Task: estimate the AM05 result for In₅P₄As(112̄0) in R3m (8.5 Å film).
Answer: ionization potential 5.02 eV

Q: What does DFT (LDA) give for a sheet of SnSSe in P3m1 (3 layers) (remark: doubtful)?
A: The ionization potential is 6.04 eV.

Task: estimate the r2SCAN+D3(BJ) result for an atomically thin sheet of ZrSSe in C2/m (1 layer).
Answer: ionization potential 6.26 eV

Q: What does PW91 give for the (010) surface of SnGeO4 in Cmmm (6.6 Å film)?
A: The ionization potential is 7.59 eV.

Q: What does revPBE give for Cd₂P₃I(001) in C2/c (3.7 Å film)?
A: The ionization potential is 4.66 eV.

Q: What does HSE06@PBE give for rh-indium(III) oxide(0001) (12.1 Å film)?
A: The ionization potential is 7.53 eV.
In experiments on In2O3 (Ia-3), the ionisation energy is 8.15 eV.

Q: What does r2SCAN+D3(BJ) give for a sheet of Sb4SSe2Te3 in Cm (1 layer) (remark: doubtful)?
A: The ionization potential is 5.28 eV.

Task: estimate the DFT-PBE result for the neutral point defect Sb_Bi in a sheet of BiSbTe₃ (35-atom cell).
Answer: ionization potential 5.19 eV

Q: What does DFT (LDA) give for an atomically thin sheet of tungsten molybdenum sulfide WMoS₄ in Pm (2 layers) (remark: doubtful)?
A: The ionization potential is 5.37 eV.

Task: estimate the DFT-PBE result for titanium dioxide-B(001) (12.5 Å film).
Answer: ionization potential 6.90 eV
Experiment gives TiO2 (P42/mnm) an ionisation energy of 7.36 eV (single crystal, (001) face, photoelectron spectroscopy).

Task: estimate the PW91 result for gallium(III) sulfide(112̄0) in R3̄c (9.3 Å film).
Answer: ionization potential 6.38 eV

Q: What does DFT (LDA) give for an atomically thin sheet of Mo₃SeS₅ in Cm (2 layers) (remark: doubtful)?
A: The ionization potential is 5.06 eV.

Q: What does DFT-PBEsol give for a (100) thin film of yttrium phosphate (about 10 Å thick, with S for the outermost O)?
A: The ionization potential is 5.50 eV.

Task: estimate the DFT (LDA) result for an atomically thin sheet of PAsO₄ in Pnma (1 layer).
Answer: ionization potential 8.96 eV

Q: What does HSE06@PBE give for an atomically thin sheet of Sb₄SeTe₅ in C2/m (2 layers)?
A: The ionization potential is 4.88 eV.

Task: estimate the DFT-PBEsol result for lithium nitride hydride(001) in I4₁/a (4.9 Å film).
Answer: ionization potential 2.58 eV

Task: estimate the PBE0 result for barium hydride(010) in Pnma (4.1 Å film).
Answer: ionization potential 5.12 eV

Q: What does DFT-PBE give for the (100) face of cadmium zinc telluride CdZn₄Te₅ in I4̄m2 (8.9 Å film)?
A: The ionization potential is 5.20 eV.

Task: estimate the DFT-PBEsol result for 15R-zinc sulphide(112̄0) (5.7 Å film).
Answer: ionization potential 6.13 eV
Measurements on ZnS (phase not stated) find an ionisation energy of 7.5 eV.

Task: estimate the DFT-r2SCAN result for the (112̄0) face of indium gallium phosphide InGaP₂ in P3m1 (8.1 Å film).
Answer: ionization potential 5.67 eV

Task: estimate the RPBE result for a (0001) film of Ge3N4 (about 8 Å thick, with P for the outermost N).
Answer: ionization potential 5.44 eV

Task: estimate the DFT-PBE result for the (112̄0) face of cesium sodium bromide Cs₂NaBr₃ in P3̄m1 (4.7 Å film).
Answer: ionization potential 5.62 eV

Q: What does DFT-r2SCAN give for In₃Al₂As₂Sb₃(100) in Imm2 (6.7 Å film)?
A: The ionization potential is 4.92 eV.

Q: What does DFT-HSE06 give for Hg₂SSe(112̄0) in P3m1 (8.5 Å film)?
A: The ionization potential is 6.11 eV.